First-principles data

[r2SCAN] SnMoO4 (P2_1/c): incompressibility = 238 GPa
[vdW-DF-cx] Al4Si (I4/mmm): cell volume per atom = 15.9 Å³ per atom
[r2SCAN] YTaRu3OsSn2 (Pmm2): calculated density = 12.33 g/cm3, E_compound − E_competing phases = 62 meV per atom, cohesive energy (E_coh) = 6.09 eV/atom
[HSE06] Ca9FeO10 (C2/m): calculated E_gap = 3.28 eV
[r2SCAN] Pt2Ga2O7 (C2/m): cell volume per atom = 11.8 Å³ per atom
[r2SCAN] NiCo2Te4 (C2/m): calculated density = 8.10 g/cm3, cohesive energy (E_coh) = 3.42 eV/atom, N(EF) = 0.367 per eV per atom
[r2SCAN+rVV10] SrCaCuSi (R3m) (remark: the magnetic order is undecided): net magnetic moment μ = 0.12 μB/atom
[r2SCAN] TiW5Re2 (R-3m): second-largest principal plasma energy ħω_p as a fraction of the largest = 1, solar absorption efficiency of a flat surface = 38 %, visible light transmittance of a film 10 nm thick = 20 %, −Re(ε)/Im(ε) at a wavelength of 633 nm = 0.00, 633 nm reflectivity = 54 %, polarization contrast in reflectance at 633 nm = 3 points
[r2SCAN] GdAgO3 (Pbcm): net magnetic moment μ = 0.00 μB/atom
[Boltzmann equation in r2SCAN+rVV10] bismoclite (BiOCl), temperature: 300: directionally averaged lattice thermal conductivity κL at room temperature from the r2SCAN phonon BTE = 3.99 W/(m K), smallest principal value of the lattice thermal conductivity tensor at room temperature from the Boltzmann transport equation with r²SCAN = 1.40 W/(m K), lattice thermal conductivity anisotropy κ_max/κ_min at room temperature (dispersion-corrected r2SCAN) = 3.8, mean relative phonon linewidth at room temperature (dispersion-corrected r2SCAN) = 3.0 %, Wigner coherence term as a fraction of the total lattice thermal conductivity at room temperature (r2SCAN, Boltzmann transport) = 4.00 %; vs observed: thermal conductivity = 1.2 W/(m K) (polycrystal, in the basal plane, 295 K)
[Boltzmann equation in PET-MAD, on a structure that the potential relaxed and DFT didn't] Mg2SeS (P3m1), temperature: 300: average lattice thermal conductivity at room temperature from the Boltzmann transport equation with a machine-learned potential = 19.23 W/(m K), lattice thermal conductivity along the most conductive direction at room temperature from the Boltzmann transport equation with a machine-learned potential = 21.18 W/(m K), LTC in the most thermally resistive direction at room temperature from the phonon Boltzmann equation with MLIP force constants = 15.33 W/(m K), highest-to-lowest directional ratio of lattice thermal conductivity κl at room temperature obtained by solving the BTE with a machine learning potential (MLP) = 1.38, directionally averaged lattice thermal conductivity κL of the isotopically pure crystal at room temperature from the phonon BTE with an ML potential = 20.58 W/(m K), average phonon linewidth-to-frequency ratio at room temperature from the Boltzmann transport equation with a machine-learned interatomic potential = 0.73 %
[r2SCAN] Ba8Al16O31 (C2): net magnetic moment μ = 0.00 μB/atom
[r2SCAN+D4] Mo6P5Te2 (R3m): calculated E_gap = 0.00 eV
[r2SCANh] AlRe3O12 (R3): calculated E_gap = 5.35 eV
[r2SCAN+rVV10] TlNbO2F2 (Amm2): net magnetic moment μ = 0.00 μB/atom
[HSE06] CuBSe2 (Pna21): calculated direct gap Eg^dir = 2.93 eV